First-principles data

crystal & symmetry & case & functional & remark & result & measured \\
\hline
Hf$_{3}$S$_{3}$Te$_{2}$Se & - & two-dimensional structure & PBE & - & average in-plane Young's modulus Y$_{2D}$ 64.56 N/m & - \\
W3GeSi5 & Fmm2 & (100) surface, 4.6 Å film & PBE & - & density of electronic states g(E) within roughly 0.2 eV on either side of the Fermi level 0.727 states/eV per atom & - \\
CsCd4P3 & R-3m & (11-20) surface, 8.7 Å film & PBEsol & - & ionization potential (IP) 4.1 eV & - \\
InGaSeTe & P3m1, #156 & - & PBE+D3(BJ) & - & volume per atom 30 A^3/atom & - \\
In6Se5S & P1 & neutral In vacancy (site 2 of 6), 36-atom cell, from the pure elements & r2SCAN+D3(BJ) & - & E$_{form}$ 2.9 eV & - \\
GaAl$_{2}$N$_{3}$ & P-3m1, #164 & (11-20)-oriented surface, 8.7 Å film & PBEsol+D3 & - & calculated electronic band gap 0.6 eV & GaAl2N3 (alloy, P63mc): band gap 4.87 eV (film, optical transmittance and reflectance) \\
nickeline (NiAs) & P6$_{3}$/mmc, #194 & (11-20)-oriented surface, 9.1 Å film & PBE & - & electron work function 4.9 eV & - \\
In5As3Sb2 & Cm & - & PBEsol & - & lattice constant a 14.66 Å; unit cell dimension b 4.439 Å; unit-cell parameter c 10.84 Å; D$_{calc}$ 5.653 g cm⁻³; avg. NN distance r$_{NN}$ 2.672 Å; angle between the a and c axes of the conventional cell 119.7 deg & - \\
InGa$_{2}$Al$_{2}$P$_{5}$ & R3m, #160 & (11-20)-oriented surface, 3.9 Å film & PBEsol & - & CBM depth below vacuum 3.8 eV & - \\
TiVSi4 & P2/c & (001) surface, 8.7 Å film & MS2 & doubtful: it includes the strain energy of another functional's geometry & surface energy γ 2.1 J/m2 & - \\
HfNb$_{3}$N$_{4}$ & P-6m2, #187 & - & PBEsol & - & lattice constant a 2.988 Å; unit-cell parameter c 11.00 Å & - \\
NaBeSb & P63/mmc & B substituting for Be, under -1.6% of biaxial strain in the (0001) plane, 1 in 8 & PBEsol & - & lattice constant a 4.074 Å; unit-cell parameter c 9.286 Å; average nearest-neighbor distance at the 3-coordinate dopant site 2.277 Å; relative change in mean atomic volume 0.656 % & - \\
pyrochlore La$_{2}$Ti$_{2}$O$_{7}$ & Fd-3m, #227 & Nb at the Ti position, 1 in 8 & r²SCAN & doubtful: it includes the strain energy of another functional's geometry & energy of substitution 1.7 eV & - \\
AuAsO$_{4}$ & C2/c, #15 & neutral vacancy on the Au sublattice, 36-atom cell & PBE & - & mean outward NN displacement Δr around the defect -0.165 Å; max. displacement of host atoms 0.535 Å & - \\
MoCu$_{2}$Rh & P-6m2, #187 & Mn at the Mo position, 25% Mn & r²SCAN & - & density of electronic states g(E) within roughly 0.4 eV on either side of the Fermi level 0.810 states/eV per atom & - \\
W3MoSe8 & P-6m2 & neutral W vacancy (site 1 of 2), 36-atom cell & RPBE & doubtful & total spin moment m$_{s}$ of the cell 0.463 Bohr magnetons; maximum spin magnetic moment on a single atom 0.034 Bohr magnetons & - \\